First-principles data

A15 V3Pd
functional: r2SCAN
volume: 13.7 Å³/atom
measured: volume 14.07 Å³/atom (diffraction)

tetragonal MoAl4 (100) surface (space group I4/m), 13.1 Å thick film
functional: LDA
remark: doubtful: it includes the strain energy of another functional's geometry
surface energy: 1.99 J/m2

Co2AlSi2 (space group P-3m1), As substituting for Co, 5.56% As
functional: PBEsol
density of states within about 0.4 eV of the Fermi level: 0.266 states/eV per atom

tetragonal BaMn2PAs (space group I4mm), tellurium on the arsenic site, 1-in-5 replacement
functional: BEEF-vdW
remark: doubtful: the cells may be in different spin or electronic states, so their differences needn't come from the stated change
density of states within about 0.4 eV of the Fermi level: 0.824 states/eV per atom

SnGe11 (space group Pmm2), neutral Ge vacancy (site 3 of 7), 24-atom cell, Ge-rich
functional: PET-MAD-S 1.6 (machine-learned potential)
formation energy: 1.96 eV

orthorhombic Li2TlCl3 (010) surface (space group Immm), 5.1 Å thick film
functional: r2SCAN
electron affinity: 2.22 eV

tetragonal AgCuHgGeSe4 (space group I-4)
functional: HSE12
theoretical widest gap near the Fermi level: 0.679 eV
theoretical gap between filled and empty levels: 0.679 eV

tetragonal Hf4Se (space group I-42d)
functional: MACE-MPA-0 (machine-learned potential)
shear modulus (Hill average): 33.29 GPa
Young's modulus (Hill average): 92.14 GPa
elastic constant C11: 227.4 GPa
elastic constant C12: 106.6 GPa
elastic constant C13: 88.87 GPa
elastic constant C33: 179.3 GPa

tetragonal Ca2MgAu (space group P4/mmm), neutral magnesium vacancy, simulation box of 32 atoms
functional: r2SCAN
density of states within about 0.4 eV of the Fermi level: 0.664 states/eV per atom

orthorhombic CsLiCu2Br4 (space group I222)
functional: MS0
electron effective mass: 0.58 m_e

orthorhombic Sc4ZrNi2Bi (space group Fmmm), tin on the bismuth site, 1-in-4 replacement
functional: SevenNet-l3i5 (machine-learned potential)
remark: doubtful: it relaxed to a cell whose proportions differ from the given one's by over 8%
substitution energy: -0.21 eV

PbCdSn2Se4 (space group Pmmm)
functional: r2SCAN
lattice constant a: 4.204 Å
lattice constant b: 6.019 Å
lattice constant c: 8.445 Å

monoclinic HZn2BO4 (space group P21), iron on the zinc site (site 2 of 2), 1-in-8 replacement
functional: r2SCAN
net spin moment of the cell: 4 μB
largest spin moment on one atom: 3.397 μB

tetragonal ordered Sc0.5In0.5N (space group P-4m2)
functional: HSE06
theoretical widest gap near the Fermi level: 2.301 eV
theoretical gap between filled and empty levels: 2.301 eV

tetragonal TiZnIn2 (space group P4/mmm), manganese on the titanium site, Mn doping level: 12.5%
functional: HSE06
spin polarisation near the Fermi level: 2.16 %
largest spin moment on one atom: 4.237 μB

rhombohedral CoCuAl3 (space group R3m), lead on the aluminum site (next to 3 Co), 1-in-21 replacement
functional: HSE12
density of states within about 0.4 eV of the Fermi level: 0.265 states/eV per atom
spin polarisation near the Fermi level: -11.03 %
net spin moment of the cell: 12.38 μB
largest spin moment on one atom: 1.900 μB

trigonal NbSnS2Se2 (space group P-3m1), antimony on the tin site, 1-in-4 replacement
functional: LDA
density of states within about 0.4 eV of the Fermi level: 0.389 states/eV per atom

trigonal Co2AgCu3 (space group P3m1), nickel on the copper site (next to 3 Ag and 9 Cu), Ni doping level: 16.7%
functional: HSE06
remark: doubtful: the cells may be in different spin or electronic states, so their differences needn't come from the stated change
density of states within about 0.4 eV of the Fermi level: 0.357 states/eV per atom
spin polarisation near the Fermi level: -36.45 %
net spin moment of the cell: 8.553 μB
largest spin moment on one atom: 2.121 μB

orthorhombic CuCrSnSe4 (space group Imma)
functional: LDA
density of states within about 0.4 eV of the Fermi level: 0.333 states/eV per atom
spin polarisation near the Fermi level: 23.40 %
largest spin moment on one atom: 2.877 μB

trigonal Hf3SSe3Te2 (space group P3m1)
functional: MS-PBEl
density of states within about 0.4 eV of the Fermi level: 0.191 states/eV per atom

trigonal Y2CN2O2 (11-20) surface (space group P-3m1), 5.5 Å thick film
functional: r2SCAN
ionization potential: 4.52 eV

Ca2Pt3PdGe4 (space group C222), Sb substituting for Ge (site 2 of 3), 1 in 12
functional: PBEsol
lattice constant a: 6.077 Å
lattice constant b: 6.061 Å
lattice constant c: 10.21 Å
mean distance from the doped site to its 4 nearest neighbours: 2.637 Å
change in volume per atom: 1.787 %

ZrTaW14 (space group Cmmm), neutral W vacancy (site 2 of 6), 32-atom cell, from the pure elements
functional: BEEF-vdW
remark: doubtful: it includes the strain energy of another functional's geometry
formation energy: 4.05 eV

rhombohedral gallium antimonide (GaSb) (space group R-3m)
functional: r2SCAN
volume: 29.1 Å³/atom